Computed values

Calculations on nickel incorporated on the cobalt sublattice (next to 6 Co) in TiTa3Co7Cu (P3m1) (sublattice concentration 1/21) with r2SCAN+rVV10 (remark: doubtful: it includes the strain energy of another functional's geometry) yield a substitution energy E_sub of -0.2 eV.
Calculations on Ag substituting for Zn in ZnBF5 (C2/c) (1 in 4) with r2SCAN+D4 yield a net spin magnetization integrated over the cell of 1 Bohr magnetons and a largest local spin magnetic moment μ_spin of 0.599 Bohr magnetons.
With TASK, we obtain for a (110) thin film of TiAu2Al (ca. 9 Å thick, outermost aluminum exchanged for thallium) a vacuum work function of 3.9 eV.
Calculations on neutral hydrogen at an interstitial site in MnCr2GeS6 (R3) (supercell size: 30 atoms) with HSE12 yield a calculated HOMO-LUMO energy gap ΔEHL of 0.000 eV, a net spin magnetization integrated over the cell of 31.97 Bohr magnetons and a largest local spin magnetic moment μ_spin of 4.477 Bohr magnetons.
With PBEsol+DMFT, we obtain for copper incorporated on the silicon sublattice in monoclinic strontium orthosilicate (sublattice concentration 1/4) a largest lasting magnetic moment of any d shell in the paramagnetic regime of 0.558 Bohr magnetons and a largest unscreened (instantaneous) d-shell local moment of 1.011 Bohr magnetons.
With MACE-MPA-0 (machine-learned potential), we obtain for Ba2SO5 (C2) (remark: doubtful: the cell is unstable against strain in DFT) a compression modulus of 52 GPa.
Calculations on a (100) slab of URu2Si2 (I4/mmm) (film 8.2 angstroms in thickness) with hybrid DFT (HSE06) (remark: not the ground state) yield a net spin moment of 0.6 μB per atom.
Calculations on neutral antisite magnesium on the silver sublattice in BaMgAgGa (R3m) (supercell size: 32 atoms) with hybrid DFT (HSE06) yield a DOS near EF (about ±0.4 eV) of 0.528 states/eV per atom.
With DFT (r2SCAN), we obtain for the (110) surface of FeB-type TiSi (Pnma) (6.3 Å film) a calculated Eg of 0.0 eV. Measurements on bulk TiSi (Pnma) find a band gap of 0 eV (metallic, no gap).
With r2SCAN+rVV10+SOC, we obtain for MgCoZn11 (P-1) a DOS near EF (about ±0.4 eV) of 0.327 states/eV per atom.
Calculations on a sheet of Ga2Te5 (Cmc21) (1 layer) with HSE06+D3 yield a calculated direct gap Eg,dir of 1.658 eV. When Ga2Te5 (I4/m) is measured, the smallest direct gap is 1.36 eV (film, optical absorption corrected for scattering).
With DFT (PBEsol), we obtain for a (110) slab of Ti3RuPd4 (P4/mmm) (film 6.7 angstroms in thickness) a DOS near EF (about ±0.2 eV) of 0.918 states/eV per atom.
Calculations on neutral interstitial sulfur in ordered Hf0.75Ti0.25SSe (P-3m1) (supercell size: 36 atoms) with r2SCAN+D3(BJ) yield a maximum host-atom displacement of 1.046 angstrom.
With DFT (r2SCAN), we obtain for the (11-20) surface of GdZnPO (R-3m) (3.9 Å film) a largest local spin magnetic moment μ_spin of 6.876 Bohr magnetons.
Calculations on a sheet of ScAgP2Se6 (P-31c) (1 layer) with rVV10 yield a calculated Eg of 1.6 eV.
Calculations on a (100) slab of Ba4Sr2Ca3 (C2/m) (film 9.4 angstroms in thickness) with r2SCAN+SOC (remark: doubtful) yield a DOS near EF (about ±0.2 eV) of 1.647 states/eV per atom.